Pd2Nb in Immm, orthorhombic was studied in DFT-r2SCAN, where its bulk modulus B0 equals 211 GPa.

Within DFT-r2SCAN, Ga2CaP2 in P63/mmc, hexagonal is found to have a bulk modulus B0 of 71 GPa.

Within DFT-r2SCAN, Ni3Er2Si5 in Ibam, orthorhombic is found to have a bulk modulus B0 of 148 GPa.

Within DFT-r2SCAN, Y3Zn7Ga4 in C2/m is found to have a bulk modulus B0 of 86 GPa.

Within r²SCAN+U, tetragonal VPbO3 is found to have a bulk modulus B0 of 65 GPa.

C14 Mn2Nb was studied in DFT-r2SCAN, where its bulk modulus B0 equals 112 GPa.

NaYNiWO6 in P21 was studied in DFT-r2SCAN, where its bulk modulus B0 equals 151 GPa.

Within r²SCAN+rVV10, NbIn11Zn12Ag12Se36 in Cm, monoclinic is found to have a bulk modulus B0 of 58 GPa.

Within r²SCAN+rVV10, TaSiAs in P4/nmm, tetragonal is found to have a bulk modulus B0 of 174 GPa.

RhTi7C16O48 in P-1, triclinic was studied in DFT-r2SCAN, where its bulk modulus B0 equals 41 GPa.

L21 InAg2Dy was studied in DFT-r2SCAN, where its bulk modulus B0 equals 88 GPa.

stannite copper cadmium tin sulfide in I-42m, tetragonal was studied in r²SCAN+rVV10, where its bulk modulus B0 equals 75 GPa.

Nb18Ti5NiO36 in P3, trigonal was studied in r²SCAN+U, where its bulk modulus B0 equals 163 GPa.

ZrPdAl in Amm2 was studied in DFT-PBEsol, where its bulk modulus B0 equals 148 GPa.

Al3Pd2Ba in P6/mmm, hexagonal was studied in r²SCAN+rVV10, where its bulk modulus B0 equals 88 GPa.

Within DFT-r2SCAN, ZrYO3 in C2, monoclinic is found to have a bulk modulus B0 of 168 GPa.

Within r²SCAN+rVV10, Bi3GaNd5 in P63/mcm, hexagonal is found to have a bulk modulus B0 of 61 GPa.

Zn2PdMg in I4/mmm, tetragonal was studied in DFT-r2SCAN, where its bulk modulus B0 equals 106 GPa.

Within DFT-r2SCAN, Ni3Fe2 in P4/mmm, tetragonal is found to have a bulk modulus B0 of 202 GPa.

Within DFT-r2SCAN, HfNbB2 in Amm2 is found to have a bulk modulus B0 of 233 GPa.

cesium monoantimonide in P212121, orthorhombic was studied in r²SCAN+rVV10, where its bulk modulus B0 equals 14 GPa.

Hg3In2Te6 in C2 was studied in r²SCAN+rVV10, where its bulk modulus B0 equals 31 GPa.

LuThNi10 in Pmmm was studied in DFT-r2SCAN, where its bulk modulus B0 equals 173 GPa.

Within r²SCAN+U, Y16Mo15O46(SO2) in P1 is found to have a bulk modulus B0 of 171 GPa.

Ru7Th4Sb6 in Im-3m, cubic was studied in DFT-r2SCAN, where its bulk modulus B0 equals 152 GPa.

Experiment gives Ga2O3 (R-3c) a bulk modulus of 220 GPa (powder, synchrotron X-ray diffraction in a diamond-anvil cell). Within r²SCAN+rVV10, alpha-gallium oxide is found to have a bulk modulus B0 of 240 GPa.

Sc2Se5O13 in P-1 was studied in r²SCAN+rVV10, where its bulk modulus B0 equals 42 GPa.

Within DFT-r2SCAN, IrSnO4 in Cmmm, orthorhombic is found to have a bulk modulus B0 of 237 GPa.

TiGa11Se30 in P1, triclinic was studied in r²SCAN+rVV10, where its bulk modulus B0 equals 21 GPa.

CaNiPd3O8 in R-3m was studied in r²SCAN+U, where its bulk modulus B0 equals 86 GPa.

t-barium tetrafluorostannate was studied in r²SCAN+rVV10, where its bulk modulus B0 equals 36 GPa.

Zr6As2O in C2/m, monoclinic was studied in DFT-r2SCAN, where its bulk modulus B0 equals 141 GPa.